Li₅MoNAs₂ (P4/mmm, #123) by MACE-MPA-0 (machine-learned potential) → bulk modulus K 61 GPa
TiSiO₄ (Cmmm, #65) by PBEsol → bulk modulus K 256 GPa
TiTa₂Co₉ (P4/mmm, #123) by EAM (force field) → bulk modulus K 196 GPa
In₂AlSb₃ (I4̄m2, #119) by r2SCAN → bulk modulus K 49 GPa
Cd₃H₄O₅ (P3̄m1, #164) by rev-vdW-DF2 → bulk modulus K 52 GPa
IrCoNi2Si4 (Pm) by GFN1-xTB (tight binding) (remark: doubtful: it relaxed to a cell whose proportions differ from the given one's by over 8%) → bulk modulus K 127 GPa
Ti₄ZnSnC₂ (P6̄m2, #187) by PET-OMat-S (machine-learned potential) → bulk modulus K 122 GPa
Ag3Pt (Pm-3m) by PET-OMat-S (machine-learned potential) → bulk modulus K 122 GPa
LiAlS₂ (P3m1, #156) by MACE-MPA-0 (machine-learned potential) → bulk modulus K 43 GPa
Ba₂SrTi₃O₉ (Cm, #8) by MACE-MPA-0+D3(BJ) (machine-learned potential) → bulk modulus K 127 GPa
MgNiCr₄O₈ (F4̄3m, #216) by PET-OMat-S (machine-learned potential) → bulk modulus K 169 GPa
ThCo2 (Fd-3m) by r2SCAN → bulk modulus K 155 GPa
MoSnSe₄ (P2/m, #10) by LDA → bulk modulus K 50 GPa
GaNbO₄ (Cmmm, #65) by PET-OMat-S (machine-learned potential) → bulk modulus K 172 GPa
AlN (F4̄3m, #216) by PET-OMAD-S (machine-learned potential) → bulk modulus K 194 GPa [experiment: AlN (P63mc): bulk modulus = 201 GPa]
CoAgCu₂ (C2/m, #12) by MACE-MPA-0 (machine-learned potential) → bulk modulus K 129 GPa
TaNbN₂ (P3̄m1, #164) by PET-OMAD-S (machine-learned potential) → bulk modulus K 305 GPa
Zr₄CoCu (I422, #97) by MACE-MPA-0 (machine-learned potential) → bulk modulus K 112 GPa
Ni₅Co₃Al₈ (Pmmm, #47) by SevenNet-l3i5 (machine-learned potential) → bulk modulus K 164 GPa
In3Br2I (P-6m2) by SevenNet-0 (machine-learned potential) → bulk modulus K 12 GPa
tetragonal ZrO₂ by PBEsol → bulk modulus K 189 GPa [experiment: ZrO2 (P21/c): bulk modulus = 187 GPa (single crystal, average of single-crystal elastic constants from Brillouin scattering)]
Sn₃TiS₂Se₆ (P3̄m1, #164) by PET-OMAD-S+D3(BJ) (machine-learned potential) → bulk modulus K 49 GPa
6H-SiC (P6₃mc, #186), initially P63mc by revPBE → bulk modulus K 211 GPa [experiment: bulk modulus = 226 GPa (6H polytype, single crystal, 300 K, single-crystal XRD in diamond anvil cell)]
Al₂AsP (P2₁/m, #11) by PET-MAD-S 1.6 (machine-learned potential) → bulk modulus K 73 GPa